First-principles data

rhombohedral GaBAs2 (R3m, no. 160), +1.6% biaxial strain parallel to (0001) by PET-OMat-S (machine-learned potential) => cell volume per atom 19.1 A^3/atom
NaCl-type tin monoarsenide by DFT (r2SCAN) => density of states within about 0.2 eV of the Fermi energy 0.304 states/eV per atom, average Fermi velocity 15.26 10⁵ m/s, unscreened plasma energy averaged over polarisation directions 8.802 eV, ρ0λ averaged over transport directions 9.626 10⁻¹⁶ Ω m²
cubic ordered Zn0.75Hg0.25Te (P-43m, no. 215) by Stillinger-Weber (force field) => cell volume per atom 29.6 A^3/atom
rhombohedral magnesium germanium nitride (MgGeN2) (R-3m, no. 166) by SevenNet-l3i5 (machine-learned potential) => VRH shear modulus G 87.51 GPa, E_Hill 225.6 GPa, elastic stiffness constant C11 342.3 GPa, elastic stiffness constant C12 148.4 GPa, elastic stiffness constant C13 62.32 GPa, elastic stiffness constant C33 375.9 GPa
Hg2S (Pn-3m) by DFT (PBE) => cell volume per atom 37.9 A^3/atom
AgCu2In (P-6m2) by DFT (PBEsol) (remark: doubtful) => average Fermi velocity 9.818 10⁵ m/s
trigonal ZrNbCN (P3m1, no. 156) by SevenNet-l3i5 (machine-learned potential) => cell volume per atom 12.0 A^3/atom
rock-salt lanthanum monotelluride, at 1.5 gigapascals by DFT (r2SCAN) => density of states within about 0.2 eV of the Fermi energy 0.658 states/eV per atom, average Fermi velocity 6.830 10⁵ m/s, unscreened plasma energy averaged over polarisation directions 5.069 eV, ρ0λ averaged over transport directions 13.96 10⁻¹⁶ Ω m²
2H-zinc monosulfide, +2% biaxial strain parallel to (0001) by DFT (PBEsol) => elastic stiffness constant C33 137.4 GPa, elastic stiffness constant C44 29.05 GPa, elastic strain energy 6.213 meV/atom, average in-plane normal stress (+ tensile, − compressive) 2.977 GPa, VRH Poisson's ratio 0.295, longitudinal sound velocity vl (polycrystalline) 5.293 km s⁻¹; vs experiment: unstrained ZnS (P63mc): C33 140 GPa (single crystal, ultrasonic), C44 28.6 GPa, Poisson's ratio 0.31 (single crystal); unstrained ZnS (phase not stated): longitudinal speed of sound 5.51 km/s
zinc-blende GaAs (F-43m), at 6 GPa by DFT (PBEsol) => VRH shear modulus G 45.23 GPa, E_Hill 117.4 GPa, elastic stiffness constant C11 137.1 GPa, elastic stiffness constant C12 77.06 GPa, elastic stiffness constant C44 59.51 GPa; vs experiment: GaAs (F-43m) at ambient pressure: shear modulus 48.7 GPa, Young's modulus 117 GPa, C11 118.8 GPa (single crystal, 293 K, ultrasonic); GaAs (zincblende, F-43m) at ambient pressure: C12 56.6 GPa, C44 59.44 GPa (single crystal, 298 K, adiabatic)
cubic W3Ru (Pm-3m, no. 221) by DFT (PBEsol) => formation energy from the elements 0.25 eV/atom
rhombohedral MoSiC2 (R3m, no. 160) by PET-MAD-S 1.6 (machine-learned potential) (remark: without LO-TO splitting) => highest-frequency Γ mode without LO–TO splitting 766 cm-1
tetragonal Ag2BC2 (I4/mmm, no. 139) by MACE-MPA-0 (machine-learned potential) (remark: doubtful: it relaxed to a cell whose proportions differ from the given one's by over 8%) => VRH shear modulus G 23.73 GPa, E_Hill 67.45 GPa, elastic stiffness constant C11 171.6 GPa, elastic stiffness constant C12 147.4 GPa, elastic stiffness constant C13 103.3 GPa, elastic stiffness constant C33 229.3 GPa
cubic YRh3Ga (Pm-3m, no. 221) by DFT (PBEsol) => mass density 8.464 g/cm^3, average distance from each atom to its closest neighbor 2.441 angstrom, unit-cell edge length a 4.509 angstrom, average of the 6 shortest interatomic distances from the Ga site 2.255 angstrom
monoclinic ordered TaAs0.75P0.25 (C2, no. 5) by DFT (PBEsol) => bulk modulus B 198 GPa
orthorhombic Ti2NbMoN4 (Cmmm, no. 65) by DFT (PBEsol) => density of states within about 0.2 eV of the Fermi energy 0.485 states/eV per atom, VRH shear modulus G 154.4 GPa, E_Hill 399.9 GPa, VRH Poisson's ratio 0.295, longitudinal sound velocity vl (polycrystalline) 8.559 km s⁻¹, vt (polycrystal) 4.618 km s⁻¹